Simulation summary

- Ba₂OTe in P4/nmm, -1% (001) biaxial strain: r2SCAN average volume per atom 31.8 Å³ per atom [measured: unstrained Ba2OTe (P4/nmm): volume 31.49 Å³/atom (200 K, diffraction)]